Benchmark for MoP (P-6m2)

### Volume
| source | value | notes |
|---|---|---|
| PBEsol | 14.14 Å³/atom | calculated |
| SevenNet-0 (machine-learned potential) | 14.6 Å³/atom | calculated |
| LDA | 13.97 Å³/atom | calculated |
| r²SCAN | 14.42 Å³/atom | calculated |
| r2SCAN+D4 | 14.29 Å³/atom | calculated |
| HSE06 | 14.08 Å³/atom | calculated |
| PET-OMat-S (machine-learned potential) | 14.49 Å³/atom | calculated |
| vdW-DF-cx | 14.26 Å³/atom | calculated |
| PBE | 14.54 Å³/atom | calculated |
| optB88-vdW | 14.81 Å³/atom | calculated |
| SCAN+rVV10 | 14.26 Å³/atom | calculated |
| PBEsol+SOC | 14.13 Å³/atom | calculated |
| PBE+D2 | 14.37 Å³/atom | calculated |
| HSE12s | 13.97 Å³/atom | calculated |
| lab | 14.35 Å³/atom | diffraction |

### Debye temperature
| source | value | notes |
|---|---|---|
| PBEsol | 604 K | calculated |
| PET-OMAD-S (machine-learned potential) | 531 K | calculated |
| r²SCAN | 605 K | calculated |
| PBE | 580.9 K | calculated |
| SevenNet-0 (machine-learned potential) | 426.2 K | calculated |
| PET-OMat-S (machine-learned potential) | 596.3 K | calculated |
| lab | 573 K | hexagonal WC-type, single crystal, calorimetric, specific heat |

### Band gap
| source | value | notes |
|---|---|---|
| vdW-DF-cx | 0.00 eV | calculated |
| HSE06 | 0.00 eV | calculated |
| rMS-RPBEl | 0.00 eV | calculated |
| rev-vdW-DF2 | 0.00 eV | calculated |
| optB86b-vdW | 0.00 eV | calculated |
| LDA+SOC | 0.00 eV | calculated |
| LDA | 0.00 eV | calculated |
| PBEsol | 0.00 eV | calculated |
| PBE | 0.00 eV | calculated |
| RPBE+SOC | 0.00 eV | calculated |
| GW (G0W0 from PBEsol) | 0.00 eV | calculated |
| rSCAN | 0.00 eV | calculated |
| r²SCAN | 0.00 eV | calculated |
| GW (G0W0 from PBE) | 0.00 eV | calculated |
| lab | 0 eV | a metal, no gap |